Calculated properties

Within DFT (r2SCAN), cubic KSrCeSbO6 (F-43m, No. 216) is found to have a V/N of 15 Å^3/atom.

Within hybrid DFT (HSE06), monoclinic Sc4SiN3 (P21/m, No. 11) (non-spin-polarized) is found to have a density ρ of 3.96 g/cm³.

Within DFT (r2SCAN), hexagonal WOsB4 (tungsten osmium boride) (P-6m2, No. 187) is found to have a net magnetization of 0.0 μB per atom.

Within DFT (r2SCAN), tetragonal InTe (I4/mcm) is found to have an E_form of -0.4 eV atom⁻¹. In experiments on it, the formation enthalpy is -17.2 kcal/mol (298 K).

Within DFT (r2SCAN), a (31-1)-oriented surface of monoclinic ScZr3N4 (scandium zirconium nitride) (C2/m, No. 12) is found to have a vacuum work function of 2.0 eV.

Within r2SCAN+rVV10, a diaspore-type scandium oxyhydroxide(100) slab is found to have an ionization potential (IP) of 7.2 eV.

an orthorhombic Rb-Au-Sn compound Rb3AuSn4(010) slab (Pmmn, No. 59) was studied in DFT (r2SCAN), where its surface energy equals 0.2 J m-2.

A (210)-oriented surface of orthorhombic TiPdSi (titanium palladium silicide) (Pnma, No. 62) was studied in DFT (r2SCAN), where its surface energy equals 1.9 J m-2.

tetragonal Ba3Ti2O6 (barium titanium oxide) (I4/mmm, No. 139) was studied in DFT (r2SCAN), where its net magnetization equals 0.0 μB per atom.

triclinic CuMnP2Se6 (P1, No. 1) was studied in r2SCAN+rVV10, where its V/N equals 23 Å^3/atom.

hexagonal lithium peroxide was studied in hybrid DFT (HSE06), where its V/N equals 8 Å^3/atom. When Li2O2 (P63/mmc) is measured, the volume is 8.37 Å³/atom (diffraction).

Within DFT (r2SCAN), Sr3Ni2Cu4P6 (Immm) is found to have an elastic shear modulus of 50 GPa and a Young's modulus E of 126 GPa.

orthorhombic Gd2TiO5 (gadolinium titanium oxide) (Pnma, No. 62) was studied in r2SCAN+U, where its E_form equals -3.7 eV atom⁻¹.

Within DFT (r2SCAN), a (013)-oriented surface of orthorhombic FeCoSi (iron cobalt silicide) (Pnma, No. 62) is found to have a surface energy of 1.8 J m-2.

Gd3AlO6 (Cmc21) was studied in DFT (r2SCAN), where its V/N equals 14 Å^3/atom.

Within DFT (r2SCAN), cubic Sc4Pd7Ge6 (scandium palladium germanide) (Im-3m, No. 229) is found to have a net magnetization of 0.0 μB per atom.

Within DFT (r2SCAN), a half-Heusler LiMgAs(210) slab (remark: perhaps lowered by a distortion) is found to have a surface energy of 0.2 J m-2.

Within DFT (r2SCAN), a (210)-oriented surface of tetragonal Ti10OsSb5 (titanium osmium antimonide) (I422, No. 97) is found to have a surface energy of 1.4 J m-2.

Within r2SCAN disordered spins, hexagonal MnAlB4 (manganese aluminum boride) (P6/mmm, No. 191) (transition: Néel) is found to have a mean-field Néel temperature T_N from disordered spin configurations of 1349 K.

The (100) surface of BaLa2O4 (Fd-3m) was studied in DFT (r2SCAN), where its surface energy equals 0.8 J m-2.

Cu2MgSiS4 (Pmn21) was studied in r2SCAN+rVV10, where its E_form equals -0.9 eV atom⁻¹.

monoclinic Sr-Pd-Bi compound SrPd2Bi2 (P21/m, No. 11) was studied in DFT (r2SCAN), where its V/N equals 26 Å^3/atom.

triclinic Mg4ZrN4 (magnesium zirconium nitride) (P-1, No. 2) was studied in hybrid DFT (HSE06), where its theoretical direct band gap equals 2.54 eV.

The (001) surface of ReRh2Pt2 (I4/mmm) was studied in DFT (r2SCAN), where its surface energy equals 1.9 J m-2.